Calculated properties

formula & symmetry & case & method & remark & result & experiment \\
\hline
(111)-oriented ZrCd3 surface & Pm-3m, cubic & 7.5 Å thick & LDA & - & density of states within about 0.2 eV of the Fermi level 1.058 states/eV per atom & - \\
ZnSnO3 & R32, rhombohedral & - & PBEsol & doubtful & mean electronic relative permittivity 4.907; long-wavelength refractive index (mean over directions) 2.215 & - \\
IrIn3 & P4_2/mnm, tetragonal & germanium atom occupying an indium lattice site (Ge_In) (8-fold site), 1-in-24 replacement & vdW-DF-C09 & doubtful: it includes the strain energy of another functional's geometry & substitution energy 0.64 eV & - \\
(11-20)-oriented AgMnSe2 surface & R3m, rhombohedral & 5.5 Å thick & r2SCAN & not the ground state & density of states within about 0.2 eV of the Fermi level 0.271 states/eV per atom; spin polarisation near the Fermi level 100 %; largest spin moment on one atom 4.205 μB & - \\
scheelite-type ZrSiO4 & - & iron atom occupying a zirconium lattice site (Fe_Zr), 1-in-8 replacement & r2SCAN & - & net spin moment of the cell 6 μB; largest spin moment on one atom 4.155 μB & - \\
Rh2WO6 & P42/mnm & (001) surface, 13.5 Å film & r2SCAN & - & surface energy 1.65 J/m2 & - \\
AuPb3 & I-42m, tetragonal & - & EAM (force field) & - & volume 27.5 Å³/atom & volume 26.27 Å³/atom (diffraction) \\
Ba2MgSeO6 & Fm-3m & - & LDA & doubtful: it includes the strain energy of another functional's geometry & energy of formation -2.49 eV/atom & - \\
(100)-oriented PtTe5 surface & P2/m, monoclinic & 5.1 Å thick & r2SCAN & - & surface energy 0.30 J/m2 & - \\
(110)-oriented Ir5InGa4 surface & P4/mmm, tetragonal & 8.5 Å thick & r2SCAN & - & mean distance to the nearest neighbour 2.572 Å; distance between the film's outermost nuclei 6.841 Å; shortest distance between two atoms 2.483 Å & - \\
RbKC2 & Pnma, orthorhombic & - & SCAN+rVV10 & - & hole mass (harmonic mean over directions) 2.297 m_e & - \\
TiMnSb & P4/nmm, tetragonal & - & r2SCAN & - & energy of formation -0.23 eV/atom & - \\